Hf5Te4Se4 [C2/m, monoclinic] by GGA-PBEsol -> electronic DOS in a window of about ±0.4 eV centered on the Fermi energy 0.409 states/eV per atom, mixing enthalpy with respect to C2/m Hf5Te8 and C2/m Hf5Se8 15.45 meV/atom
ordered Cs1.5Rb0.5CdPb [Pm, monoclinic], neutral antisite lead on the cadmium sublattice (Pb_Cd), 32-atom simulation cell, with respect to the elemental phases by LDA (remark: doubtful: it includes the strain energy of another functional's geometry) -> defect formation energy 0.01 eV
LaNi3Zn2, (110) film, about 12 Å thick (on the ordered crystal's own axes), with Cu for the outermost Ni by HSE -> calculated VBM–CBM gap 0.00 eV
wurtzite-derived Mg2PN3, beryllium-for-magnesium substitution (Be_Mg), on 1 of 16 sublattice sites by r²SCAN+D3(BJ)-ATM -> calculated widest gap in the density of states around EF 4.457 eV, calculated E_LUMO − E_HOMO 4.457 eV [experiment: undoped Mg2PN3 (Cmc21): band gap 5.3 eV (powder, N K-edge X-ray emission and absorption spectroscopy)]